DFT results

At the DFT-LDA level, BaIrRhB2 (space group I-4m2, #119) shows a density of states within about 0.2 eV of the Fermi energy of 0.245 states/eV per atom.
At the r²SCAN+D3(BJ)-ATM level, Ca2LaTaO6 (space group C2/m) shows a formation energy per atom of -3.38 eV atom⁻¹.
At the SevenNet-l3i5 (machine-learned potential) level, SrSi2-type barium disilicide (+1.5% uniaxial strain along [001]) (remark: without LO-TO splitting) shows an ω_max(Γ) of 236 cm^-1. In the lab, BaSi2 (orthorhombic, Pnma) shows a highest zone-centre phonon of 486 cm⁻¹ (film, Raman microscopy).
According to DFT (r2SCAN), In2B3N2Sb3 (space group Imm2) has an atomic volume of 18.0 A^3/atom.
According to DFT (r2SCAN), GeSi4 (space group Imm2, #44) (remark: without LO-TO splitting) has an ω_max(Γ) of 505 cm^-1.
At the PBEsol+DMFT level, Nb5Fe (space group P4/mmm, #123) (+0.8% biaxial strain in the (001) plane) shows a maximum PM-phase persistent d-shell moment of 0.674 μB, a largest instantaneous d-shell magnetic moment of 1.961 μB and an effective mass enhancement of 1.391.
According to DFT (PBEsol), SrCaCl4 (space group P4/mmm, #123) (1 + 1 superlattice) has a bulk modulus B of 41 GPa.
According to DFT (r2SCAN), YPt2Al3 (space group P6/mmm, #191) has a density of states within about 0.2 eV of the Fermi energy of 0.383 states/eV per atom.
At the hybrid DFT (HSE06) level, Sr2NiCu (space group Amm2, #38) shows a calculated band gap of 0.00 eV.
According to DFT (r2SCAN), Ru3PdAl4 (space group Im-3m, #229) has a longitudinal acoustic velocity (polycrystalline average) of 6.806 km s⁻¹, a transverse elastic wave velocity in the polycrystal of 3.859 km s⁻¹ and a θD from the mean sound velocity of 538.2 K.
At the GFN1-xTB (tight binding) level, SiC (silicon carbide) (space group Pmm2, #25) shows an atomic volume of 11.6 A^3/atom. Experiment gives SiC (R3m) a volume of 10.36 Å³/atom (diffraction).
At the PBEsol+D3(BJ) level, MgZnSSe (space group Pmm2, #25) (+2% biaxial strain in the (001) plane, other dimensions held) shows a calculated band gap of 1.79 eV.
According to hybrid DFT (HSE06), ZrNb3N4 (space group I4/mmm, #139) has a calculated band gap of 0.00 eV.
According to r²SCAN+rVV10, In4AlP2Sb3 (space group R3m, #160) has an atomic volume of 29.7 A^3/atom.
According to HSE12s, Na2PtF6 (sodium hexafluoroplatinate) (space group Fm-3m, #225) has a calculated band gap of 5.43 eV.
At the DFT (r2SCAN) level, YSc3O8 (space group Cm, #8) (+1.6% biaxial strain in the (010) plane) shows a calculated smallest direct gap of 3.925 eV.
According to DFT (PBEsol), Ca2V2O7 (calcium pyrovanadate) (space group C2/m, #12) has a static dielectric constant ε0 of 9.5.
According to MACE-MPA-0 (machine-learned potential), IrNiSi2 (space group Pmc2_1, #26) has an atomic volume of 13.3 A^3/atom.
At the WC level, TiTa2Mo5 (space group I4/mmm, #139) (remark: doubtful: the average over energy may be far from the value at the Fermi level itself, and can even change the other way) shows a density of states within about 0.2 eV of the Fermi energy of 0.780 states/eV per atom.
At the rVV10 level, GeH4 (germane) (space group C2/c, #15) (at 8 GPa) shows a lowest Γ-point phonon frequency excluding acoustic modes (imaginary reported as negative) of 70.62 cm^-1.
At the DFT (r2SCAN) level, CsKPdCl4 (space group Pmmm, #47) (+3% biaxial strain in the (001) plane) (remark: without LO-TO splitting) shows an ω_max(Γ) of 316 cm^-1.
At the PET-OMAD-S (machine-learned potential) level, GaAlP2 (space group P3m1, #156) shows an isotropic shear modulus μ (Hill approximation) of 42.65 GPa, a Young's modulus (Voigt–Reuss–Hill average) of 108.5 GPa, a C11 of 141.4 GPa, a C12 of 56.02 GPa, a C13 of 39.11 GPa and a C33 of 164.9 GPa.
At the DFT-LDA level, LuPb (space group Cmcm, #63) shows a calculated band gap of 0.00 eV.
According to MACE-MPA-0 (machine-learned potential), LiZrPtIn (space group F-43m, #216) (-1% biaxial strain in the (001) plane) has a strain-induced change in total energy of 1.818 meV/atom and an average of the two in-plane principal stresses (tension taken as positive) of -1.661 GPa.
At the DFT (r2SCAN) level, KHg2-type SrAl2 shows an EPC constant λ of 0.137 and a mean free path of electrons at 300 K of 22.72 nm.
According to optB86b-vdW, In2Al2PAs3 (space group R3m, #160) (+1.12% shear strain between [1-100] and [11-20]) has a calculated band gap of 0.62 eV.
At the PET-OMat-S+D3(BJ) (machine-learned potential) level, H2ScBr5 (space group P1, #1) shows a formation energy per atom of -1.18 eV atom⁻¹.
According to DFT (PBEsol), Al3InS6 (space group Cm, #8) (+1% biaxial strain in the (001) plane) has an atomic volume of 25.5 A^3/atom.
At the DFT (PBEsol) level, Cs2Au2Zn2TeSe3 (space group Cm, #8) shows a longitudinal acoustic velocity (polycrystalline average) of 2.216 km s⁻¹, a transverse elastic wave velocity in the polycrystal of 1.121 km s⁻¹ and a θD from the mean sound velocity of 121.2 K.
At the DFT (PBEsol) level, K2MgSnS4 (space group I-42m, #121) shows a static dielectric constant ε0 of 8.5.
At the PET-OMat-S (machine-learned potential) level, Si2GeSn (space group P3m1) (-3% biaxial strain in the (10-10) plane) shows an atomic volume of 23.7 A^3/atom.
At the optPBE-vdW level, Hf3TiSn8 (space group P422, #89) shows a calculated band gap of 0.00 eV.